Calculated properties

Q: What does DFT-r2SCAN give for ordered Cu2ZnSnSe3.5S0.5 (P1) (remark: without LO-TO splitting)?
A: The top zone-centre optical mode is 307 cm-1.

Q: What does DFT-HSE06 give for Co5Ge (P2/m)?
A: The average volume per atom is 11.9 A^3/atom.

Q: What does r²SCANh give for Li2ZnGeS4 (I-42m)?
A: The average volume per atom is 19.6 A^3/atom.
Experimentally, Li2ZnGeS4 (Pc) has a volume of 19.84 Å³/atom (296 K, diffraction).

Q: What does DFT-PBEsol give for the hafnium tin arsenide Hf2SnAs3 (P-4m2)?
A: The near-Fermi-level density of states (DOS, window half-width ≈ 0.2 eV) is 0.302 states/eV per atom, the Voigt–Reuss–Hill shear modulus is 51.82 GPa, the Young's modulus E in the Hill approximation is 135.1 GPa, the C11 is 185.2 GPa, the C12 is 105.8 GPa and the C13 is 57.90 GPa.

Q: What does DFT-r2SCAN give for Sn3PbS2Se2 (C2/m)?
A: The ΔH_mix relative to Pb2SSe (C2/m) and Sn2SSe (C2/m) is 2.200 meV atom⁻¹.

Q: What does DFT-PBEsol give for indium monosulfide (Pnnm) (-4.5% biaxial strain in the (010) plane) (remark: doubtful: it relaxed to a cell whose proportions differ from the given one's by over 8%)?
A: The wavenumber of the lowest-lying optical phonon at the Brillouin zone centre (negative if imaginary) is 39.81 cm-1, the one-third of the trace of the high-frequency dielectric tensor is 12.32 and the mean long-wavelength refractive index is 3.510.

Task: estimate the DFT-r2SCAN result for the lead tin selenide Pb2SnSe3 (Immm).
Answer: ρ 7.410 g/cm3, mean nearest-neighbour (NN) spacing 3.042 Å, cell parameter a 4.331 Å, lattice parameter b 6.129 Å, c 13.00 Å and avg. NN distance at the Se site (6 neighbors) 3.064 Å

Q: What does DFT-PBEsol give for ordered BaSe0.25S0.5Te0.25 (Pmmm) (+1.5% uniaxial strain along [001])?
A: The average volume per atom is 35.5 A^3/atom.

Task: estimate the DFT-r2SCAN result for Cs2AsBr5 (I4mm).
Answer: average volume per atom 40.3 A^3/atom

Q: What does DFT-HSE06 give for BaSr4N2O2 (C2/m)?
A: The conduction-band effective mass is 0.35 mₑ.

Q: What does PBEsol+DMFT give for the barium palladium oxide BaPdO3 (P6_3mc)?
A: The largest long-lived d-shell local moment in the paramagnetic state is 0.018 Bohr magnetons and the maximum short-time (τ = 0) d-shell moment is 1.109 Bohr magnetons.

Q: What does DFT-r2SCAN give for paramontroseite vanadium dioxide (-2.4% biaxial strain in the (010) plane) (remark: without LO-TO splitting)?
A: The top zone-centre optical mode is 643 cm-1.
In experiments on unstrained VO2 (low-temperature phase, P21/c), the highest zone-centre phonon is 710 cm⁻¹ (infrared-active, E perpendicular to a_m, infrared spectroscopy).

Q: What does r²SCAN+rVV10 give for HgV2O6 (C2/m)?
A: The calculated E_g is 2.18 eV.

Task: estimate the PET-OMat-S (machine-learned potential) result for TaMoSi3C5 (R3m).
Answer: formation energy from the elements 0.10 eV atom⁻¹

Task: estimate the DFT-r2SCAN result for Na2BeGeSe3S (P1) (-1.5% biaxial strain in the (001) plane).
Answer: cell parameter a 6.221 Å, lattice parameter b 6.207 Å, c 6.438 Å, ρ 3.612 g/cm3, mean nearest-neighbour (NN) spacing 2.327 Å and minimum first-shell coordination distance d_min of Na 2.734 Å

Q: What does BEEF-vdW give for ZnLaLuSiO6 (R3)?
A: The average volume per atom is 11.4 A^3/atom.